We ran r2SCAN+rVV10 on Re4PS8Br2 [P-1] and found that its volume is 22 Å³/atom.
When SnIn₂CdAs₄ [No. 82] is calculated with HSE, the computed band gap is 0.3 eV.
We ran r²SCAN on Ga₃ZnCdAs₃S₂ [No. 36] and found that its shear modulus is 36 GPa and its Young's modulus is 92 GPa.
When TiGe₂O₆ [No. 136] is calculated with r2SCAN+U, the formation energy is -2.4 eV/atom.
We ran r²SCAN on a (100)-oriented surface of NiCo₇Fe₈ [No. 221] and found that its surface energy is 2.8 J/m2.
When Sc3O4 [Pm-3m] is calculated with GGA-PBEsol, the bulk modulus is 194 GPa.
We ran r²SCAN on AlTi₄SiN₂ [No. 51] and found that its formation energy is -1.3 eV/atom.
We ran r²SCAN on PtIrSb₃ [No. 148] and found that its shear modulus is 47 GPa and its Young's modulus is 124 GPa.
When stannite CdCu₂SiTe₄ [No. 121] (temperature: 300) is calculated with Boltzmann equation in r2SCAN, the mean lattice thermal conductivity at 300 K by the Boltzmann equation in r2SCAN is 4.95 W/(m K), the lattice thermal conductivity in its worst direction at 300 K by the Boltzmann equation in r2SCAN is 4.28 W/(m K), the ratio of the best direction's lattice thermal conductivity to the worst's at 300 K by the Boltzmann equation in r2SCAN is 1.23, the mean width of the phonons, as a share of their frequency, at 300 K by the Boltzmann equation in r2SCAN is 1.48 % and the share of the lattice thermal conductivity that is tunnelling between modes at 300 K by the Boltzmann equation in r2SCAN is 1.90 %.
When a (211)-oriented surface of Mg₄GeP₄ [No. 215] is calculated with r²SCAN, the surface energy is 0.3 J/m2.
We ran HSE on Cu(NH2)2 [C2/m] and found that its computed least direct gap is 2.98 eV.
When ordered Sn₀.₅Ge₀.₅S [No. 11] is calculated with r2SCAN+rVV10, the lattice thermal conductivity in its best direction at 300 K by the Boltzmann equation in r2SCAN is 4.64 W/(m K).
When Be₂OsRuGe₂ [No. 99] is calculated with r²SCAN, the bulk modulus is 216 GPa.
We ran r²SCAN on ZnZr6S4 [Cmcm] and found that its computed band gap is 0.0 eV.
When ordered Zr₀.₂₅Ti₀.₇₅O₂ [No. 115] (ISPIN = 1) is calculated with r²SCAN, the formation energy is -3.4 eV/atom.
We ran Boltzmann equation in PET-OMat, on a structure that the potential relaxed and DFT didn't on CrNdGeO₅ [No. 55] (temperature: 300) (remark: without scattering by spins) and found that its mean lattice thermal conductivity at 300 K by the Boltzmann equation in a learned potential is 7.05 W/(m K), its lattice thermal conductivity in its best direction at 300 K by the Boltzmann equation in a learned potential is 7.19 W/(m K), its lattice thermal conductivity in its worst direction at 300 K by the Boltzmann equation in a learned potential is 6.97 W/(m K), its ratio of the best direction's lattice thermal conductivity to the worst's at 300 K by the Boltzmann equation in a learned potential is 1.03, its mean lattice thermal conductivity with one isotope of each element at 300 K by the Boltzmann equation in a learned potential is 7.14 W/(m K) and its lattice thermal conductivity along a at 300 K by the Boltzmann equation in a learned potential is 7.19 W/(m K).
We ran r2SCAN+U on AlWOF5 [I4/m] (temperature: 300) and found that its share of the heat-carrying phonons' scattering that is by four-phonon collisions at 300 K by the Boltzmann equation in r2SCAN+U is 9.8 % and its free path beyond which half of the heat is carried at 300 K by the Boltzmann equation in r2SCAN+U is 14.3 nm.
When ErBO₃ [No. 167] is calculated with r²SCAN, the density is 6.53 g/cm³ and the energy above competing phases is 34 meV/atom.
We ran r²SCAN on GaInTe₃Se₂ [No. 8] and found that its formation energy is -0.4 eV/atom.
We ran r²SCAN on a (011̄8)-oriented surface of ordered Ga₀.₅Al₀.₅F₃ [No. 155] and found that its surface energy is 1.0 J/m2.
We ran HSE on HfZnN₂ [No. 33] and found that its computed band gap is 3.6 eV.
In experiments on Na2Si2O5 (P21/c), the refractive index is 1.521 (natrosilite (β), at 589 nm, greatest principal value). When Na₂Si₂O₅ [No. 14] is calculated with r2SCAN, of the electrons alone, at long wavelengths, the birefringence is 0.014 and the refractive index is 1.518.
We ran r2SCAN+rVV10 on HgCsF₄ [No. 15] (remark: without LO-TO splitting) and found that its highest zone-center phonon frequency is 513 cm-1.
When CdMg₂B₂ [No. 166] is calculated with r2SCAN+rVV10, the bulk modulus is 89 GPa.
We ran GGA-PBEsol on the (111) surface of TiVTc4 [P4/mmm] and found that its work function is 4.3 eV.
We ran r²SCAN on Y2O2Te [I4/mmm] and found that its density is 5.83 g/cm³, its energy above competing phases is -105 meV/atom and its cohesive energy is 6.48 eV/atom.
When BaBiF [P4/nmm] is calculated with r2SCAN+rVV10, the contrast of the reflectance between polarisations at 555 nm is 58 points.
We ran HSE on Cu2ZnSiS4 [Pc] and found that its net magnetic moment is 0.0 μB/atom.
We ran G₀W₀@r2SCAN on AuPdHf [No. 107] and found that its lifetime of electrons at 2 eV by G0W0 is 10.3 fs, its inelastic mean free path of electrons at 2 eV by G0W0 is 3.5 nm, its inelastic mean free path of electrons at 5 eV by G0W0 is 0.8 nm, its lifetime of holes at 2 eV by G0W0 is 12.8 fs and its inelastic mean free path of holes at 2 eV by G0W0 is 3.1 nm.
We ran r²SCAN on a (001)-oriented surface of InZnCsTe₃ [No. 15] and found that its surface energy is 0.1 J/m2.
When a (102)-oriented surface of IrTa [No. 51] is calculated with r²SCAN, the work function is 4.5 eV.
Experimentally, SnSe (Fm-3m) has a volume of 27.27 Å³/atom (diffraction). When rock-salt SnSe [Fm-3m] is calculated with HSEsol, the volume is 26 Å³/atom.